Computed values

When ZnCdAs4 (F222) ((1,1) superlattice) is calculated with PET-MAD-S 1.6+D3(BJ) (machine-learned potential), the average volume per atom is 22.8 Å³ per atom.

When YScC3N6 (Cm) ((1,1) superlattice) is calculated with r²SCAN, the average volume per atom is 11.9 Å³ per atom.

We ran PBEsol on V2Ni3Pd3 (Pmmn) ((2,2) superlattice) and found that its average volume per atom is 12.4 Å³ per atom.

We ran PET-OMAD-S+D3(BJ) (machine-learned potential) on LuHBr2 (P63/mmc) and found that its average volume per atom is 19.3 Å³ per atom.

When PdPtTe2 (P-3m1) ((1,1) superlattice) is calculated with SevenNet-l3i5 (machine-learned potential), the average volume per atom is 22.3 Å³ per atom.

Measurements on W2B (I4/mcm) find a volume of 12.26 Å³/atom (diffraction). We ran r²SCAN on W2B (Pbcn) and found that its average volume per atom is 13.1 Å³ per atom.

We ran SevenNet-0 (machine-learned potential) on Al3Ga3N3P2As (P1) ((2,2) superlattice) and found that its average volume per atom is 16.0 Å³ per atom.

We ran PET-OMAD-S (machine-learned potential) on MgYCuP2 (P3m1) and found that its average volume per atom is 18.4 Å³ per atom.

When IrIn2Sn2 (Aea2) ((1,1) superlattice) is calculated with r²SCAN (remark: doubtful), the average volume per atom is 24.3 Å³ per atom.

We ran PET-OMat-S (machine-learned potential) on YLuNi4Sb2 (P-6m2) ((1,1) superlattice) and found that its average volume per atom is 17.3 Å³ per atom.

When B2 NdCd is calculated with HSE06 (remark: doubtful: the run may have ended in a false, metastable or unconverged electronic or spin state), the average volume per atom is 32.2 Å³ per atom.

When Fe2Pt2NiAuCu2 (P-4m2) (1 + 1 superlattice) is calculated with PBEsol, the average volume per atom is 13.0 Å³ per atom.